{"compound": "La5CoGa2", "space_group": "Pbam", "method": "r2SCAN", "cell volume per atom [A^3/atom]": 28.9}
{"compound": "Sr3Sc4O9", "space_group": "R3", "method": "HSE06", "cell volume per atom [A^3/atom]": 13.7}
{"compound": "ordered Hg0.2Cd0.8Se", "space_group": "P3m1", "method": "r²SCAN+rVV10", "cell volume per atom [A^3/atom]": 28.5}
{"compound": "orthorhombic Sb2Se3", "space_group": "Pnma", "method": "r²SCAN+rVV10", "cell volume per atom [A^3/atom]": 27.8, "experiment": "volume = 27.09 Å³/atom (diffraction)"}
{"compound": "K5As4", "space_group": "C2/m", "method": "r²SCAN+rVV10", "cell volume per atom [A^3/atom]": 31.4}
{"compound": "MgIn10Se8S8", "space_group": "R-3m", "method": "r²SCAN+rVV10", "cell volume per atom [A^3/atom]": 24.5}
{"compound": "2H-CaGe2", "method": "r2SCAN", "cell volume per atom [A^3/atom]": 23.5}
{"compound": "ordered Hg0.125Cd0.875Te", "space_group": "F-43m", "method": "r²SCAN+rVV10", "cell volume per atom [A^3/atom]": 34.6}
{"compound": "BaY2ZnO5", "space_group": "Pnma", "method": "r²SCAN+rVV10", "cell volume per atom [A^3/atom]": 13.7, "experiment": "volume = 13.81 Å³/atom (diffraction)"}
{"compound": "Ni2Sn5", "space_group": "I4/mmm", "method": "LDA", "cell volume per atom [A^3/atom]": 20.4}
{"compound": "LaGaSe3", "space_group": "Pnma", "method": "r2SCAN", "cell volume per atom [A^3/atom]": 23.5}
{"compound": "Li2HfTeO6", "space_group": "R-3", "method": "r2SCAN", "cell volume per atom [A^3/atom]": 10.7}
{"compound": "Ba3AlO5", "space_group": "I4/mcm", "method": "r2SCAN", "cell volume per atom [A^3/atom]": 16.9}
{"compound": "RbNaBa5Sc4Sn4", "space_group": "I4mm", "method": "r²SCAN+rVV10", "cell volume per atom [A^3/atom]": 39.7}
{"compound": "GaB26As27", "space_group": "F-43m", "method": "r2SCAN", "cell volume per atom [A^3/atom]": 14.0}
{"compound": "Cd2Pt2O7", "space_group": "Fd-3m", "method": "r2SCAN", "cell volume per atom [A^3/atom]": 11.8}
{"compound": "Lu2VO4(AsO4)", "space_group": "I-4m2", "method": "r²SCAN+rVV10", "cell volume per atom [A^3/atom]": 12.6}
{"compound": "TcCd7As16", "space_group": "I222", "method": "r²SCAN+rVV10", "cell volume per atom [A^3/atom]": 24.4}
{"compound": "GeSe", "space_group": "P-3m1", "method": "r²SCAN+D4", "cell volume per atom [A^3/atom]": 25.9, "experiment": "GeSe (Pnma): volume = 22.57 Å³/atom (diffraction)"}
{"compound": "BaMo(PO4)2", "space_group": "C2/m", "method": "r²SCAN+U", "cell volume per atom [A^3/atom]": 14.2, "experiment": "volume = 14.06 Å³/atom (diffraction)"}
{"compound": "BiSbO2S", "space_group": "P21/m", "method": "r²SCAN+D4", "cell volume per atom [A^3/atom]": 21.1}
{"compound": "Cs2LiInBi2", "space_group": "P-4m2", "method": "r²SCAN+rVV10", "cell volume per atom [A^3/atom]": 37.3}
{"compound": "ordered CsMg0.7Zn0.3As", "space_group": "P-4m2", "method": "r²SCAN+rVV10", "cell volume per atom [A^3/atom]": 29.3}
{"compound": "LaNiGa", "space_group": "P4/nmm", "method": "r2SCAN", "cell volume per atom [A^3/atom]": 21.3, "experiment": "LaNiGa (P21/c): volume = 20.64 Å³/atom (diffraction)"}